Measurements on Sn (Fd-3m) find a Debye temperature of 210 K (gray, calorimetric, low-temperature limit). Measurements on Sn (I41/amd) find a Poisson's ratio of 0.36, a Vickers hardness of 5 kgf/mm² and a transverse speed of sound of 1670 m/s (298 K, rolled). Measurements on Sn (tetragonal, I41/amd) find a longitudinal speed of sound of 3293 m/s (polycrystal). At the r2SCAN level, diamond cubic Sn shows a polycrystalline Poisson's ratio ν (Hill average) of 0.260, a calculated Vickers hardness (empirical relation) of 3.805 GPa, a polycrystalline P-wave velocity of 3.735 km/s, an isotropic aggregate V$_S$ of 2.126 km/s and a θ$_D$ from the mean sound velocity of 214.4 K. At the r2SCAN level, ordered Ba$_{0.5}$Sr$_{0.5}$TiO$_3$ [P4mm, no. 99] shows an effective mass of electrons of 0.63 m₀.